First-principles data

orthorhombic PdS₂, two-dimensional (2D) nanosheet, 1-layer slab by LDA => electron affinity 4.60 eV
ordered Sb₂Se₁.₅S₁.₅ (No. 31), two-dimensional (2D) nanosheet, number of layers: 2 by PBE+D3(BJ) => electron affinity 4.26 eV
ZnO (P42/mnm), (100) surface, 8.4 Å film by HSE06@PBE => electron affinity 4.39 eV [observed: ZnO (wurtzite, P63mc): electron affinity = 4.35 eV]
rock-salt SrTe(110), 7.0-Å-thick slab by GGA-PBE => electron affinity 2.76 eV [observed: SrTe (Fm-3m): electron affinity = 2.4 eV (temperature dependence of conductivity and thermionic emission)]
RbKBrI (P4/mmm), (110) surface, 10.6 Å film by PBE+D3(BJ) => electron affinity 1.64 eV
BiAsSeTe₂ (No. 160), two-dimensional (2D) nanosheet, number of layers: 2 by HSE06@PBE (remark: doubtful) => electron affinity 4.28 eV
Si₂CGe(100) (No. 31), 10.1-Å-thick slab by r²SCAN => electron affinity 4.69 eV
magnesium cadmium sulfide (MgCd₂S₃) (No. 31), (100) slab, 6.1-Å-thick slab by GGA-PBEsol => electron affinity 3.82 eV
Al2NP (R3m), (11-20) surface, 8.6 Å film by GGA-PBEsol => electron affinity 4.37 eV
monoclinic PbCrO₄(001), 6.9-Å-thick slab by GGA-PBEsol (remark: doubtful) => electron affinity 5.36 eV
strontium calcium bismuth oxide (Sr₂Ca₂Bi₂O) (No. 44), (100) slab, 9.6-Å-thick slab by r²SCAN => electron affinity 2.50 eV
calcium oxide (CaO), (110) slab, 3.4-Å-thick slab by HSE06@PBE => electron affinity 1.34 eV [observed: CaO (Fm-3m): electron affinity = 1 eV]
ordered W₀.₅Mo₀.₅Te₂ (No. 51), two-dimensional (2D) nanosheet, 1-layer slab by LDA => electron affinity 3.90 eV
SbBr₃ (No. 12), two-dimensional (2D) nanosheet, number of layers: 4 by optB88-vdW => electron affinity 4.46 eV
monoclinic InGaO3 (C2/m), (001) surface, 17.7 Å film by rev-vdW-DF2 => electron affinity 6.18 eV
MgZnO2 (P3m1), (11-20) surface, 8.2 Å film by HSE06@PBE => electron affinity 3.29 eV
H₂Al₂SO₃, neutral S vacancy (VS) in a sheet, 32-site supercell by PBE+D3(BJ) (remark: doubtful) => electron affinity 1.28 eV
indium oxide (In₂O₃) (No. 60), (100) slab, 16.0-Å-thick slab by GGA-PBEsol => electron affinity 5.00 eV [observed: In2O3 (Ia-3): electron affinity = 4.5 eV]
ordered InP₀.₆As₀.₄(100) (No. 119), 8.4-Å-thick slab by PBE+D3(BJ) => electron affinity 4.02 eV
P2S3 (P-1), sheet, 1 layer by LDA => electron affinity 3.73 eV
Si₃As₃N(0001) (No. 176), 5.7-Å-thick slab by PBEsol+D3(BJ) => electron affinity 4.31 eV
vanadium fluoride (VF₄), O at the F position (O_F) (1-fold site) in a sheet, 6.25% O-doped by PW91 => electron affinity 7.13 eV
zinc telluride (ZnTe), (110) slab, 8.6-Å-thick slab by HSE => electron affinity 2.90 eV [observed: ZnTe (F-43m): electron affinity = 3.5 eV (300 K)]
3R-AgAlO₂(112̄0), 7.3-Å-thick slab by GGA-PBEsol => electron affinity 4.08 eV
TiO2-II (Pbcn), (001) surface, 4.9 Å film by r²SCAN => electron affinity 4.44 eV [observed: TiO2 (phase not stated): electron affinity = 4.1 eV (from conduction band minimum versus vacuum)]
ordered Hf₀.₇₅Ti₀.₂₅S₂ (No. 164), two-dimensional (2D) nanosheet, number of layers: 3 by GGA-PBE => electron affinity 5.69 eV
InGa₃AsPSb₂(010) (No. 8), 4.2-Å-thick slab by GGA-PBEsol => electron affinity 3.78 eV
scheelite-type PbWO₄(001), 9.0-Å-thick slab by PBE0@PBE => electron affinity 3.06 eV
ferroelectric LiNbO3 (R3c), (11-20) surface, 7.7 Å film by GGA-PBE => electron affinity 4.16 eV [observed: LiNbO3 (R3c): electron affinity = 1.5 eV]
InAlSb2 (R3m), (11-20) surface, 9.0 Å film by GGA-PBE => electron affinity 3.96 eV
TaNSe(010) (No. 14), 5.7-Å-thick slab by LDA => electron affinity 5.80 eV
ordered In₀.₅Ga₀.₅P(100) (No. 31), 6.1-Å-thick slab by PBEsol+D3(BJ) => electron affinity 4.42 eV